Simulation summary

[optB86b-vdW] AlB3N4 [Amm2]: CBM effective mass = 0.91 mₑ
[r²SCAN] Ni1 Ru1 Si4 [P4/mmm] (remark: doubtful: it includes the strain energy of another functional's geometry): formation energy = -0.34 eV atom⁻¹
[PET-OMat-S (machine-learned potential)] Cu2 Li3 O6 Sb1 [C2/m]: atomic volume = 10.1 Å³/atom
[HSE06@PBE] Bi1 Sb1 Te3, 2D sheet (remark: doubtful): ionisation energy = 4.31 eV
[PET-OMAD-S (machine-learned potential)] C1 N2 Ti3 [P-3m1], +0.5% biaxial strain parallel to (11-20): strain-induced change in total energy = 0.816 meV atom⁻¹, average in-plane normal stress (+ tensile, − compressive) = 2.715 GPa
[SevenNet-l3i5+D3(BJ) (machine-learned potential)] O8 Sc1 Ta2 Y1 [P2] (remark: without LO-TO splitting): maximum zone-center phonon frequency (no LO-TO splitting) = 805 1/cm
[GGA-PBEsol] Ag4 Cu5 Sb1 Sn2 [Cm], -4.5% biaxial strain parallel to (001): DOS near EF (about ±0.4 eV) = 0.298 states/eV per atom, strain-induced change in total energy = 25.02 meV atom⁻¹, average in-plane normal stress (+ tensile, − compressive) = -5.413 GPa
[GGA-PBE] SrPbTi2O6 [P4/mmm], +0.5% biaxial strain in the (001) plane: strain-induced change in total energy = 0.514 meV atom⁻¹, average in-plane normal stress (+ tensile, − compressive) = 1.602 GPa
[GGA-PBE] Zr3CN [R3c], +2.4% biaxial strain in the (0001) plane: lattice parameter a = 5.849 angstrom, c = 15.73 angstrom, mass density = 6.407 g/cm3, average nearest-neighbor distance = 2.308 angstrom, shortest center-to-vertex distance in the Zr coordination polyhedron = 2.301 angstrom, maximum distance from Zr to its first-shell neighbors = 2.363 angstrom
[MACE-MPA-0 (machine-learned potential)] ordered In0.75Ga0.25Sb [R3m]: C44 = 15.96 GPa, ν (Hill average) = 0.309, empirical Vickers hardness estimate = 2.816 GPa, longitudinal wave speed cL in a polycrystal = 3.527 km s⁻¹, shear sound speed (polycrystalline) = 1.856 km s⁻¹, Debye characteristic temperature from elastic data = 189.7 K
[r²SCAN] Ca1 Fe1 H6 Mg1 [F-43m]: formation energy = -0.44 eV atom⁻¹
[r²SCAN] Mn2 O8 S1 Se1 [Amm2], ferromagnetic (100) sheets with alternating magnetization: net magnetic moment μ = 0.00 μB/atom
[GGA-PBEsol] rock-salt NaBr [Fm-3m], +1.5% biaxial strain parallel to (001) (remark: without LO-TO splitting): maximum zone-center phonon frequency (no LO-TO splitting) = 146 1/cm [observed: NaBr (Fm-3m): highest zone-centre phonon = 135 cm⁻¹ (film, far-infrared transmission)]
[PBE+D3(BJ)] CuZnCl4 [P-4m2], -0.75% biaxial strain in the (001) plane: DOS near EF (about ±0.2 eV) = 0.600 states/eV per atom, near-EF spin polarization = -48.86 %, maximum atom-resolved spin moment = 0.456 μB, strain-induced change in total energy = 0.327 meV atom⁻¹, average in-plane normal stress (+ tensile, − compressive) = -0.231 GPa
[GW (G₀W₀@PBEsol)] C1 Si1 [P3m1], applied [0001]–[1-100] shear of +1.12%: calculated Eg (direct) = 3.771 eV [observed: unstrained C1 Si1 (cubic, F-43m): smallest direct gap = 6.0 eV (300 K)]
[PBE0@PBE] P4S5 [P21/m], +5.4% shear strain between [100] and [010]: calculated energy band gap = 3.81 eV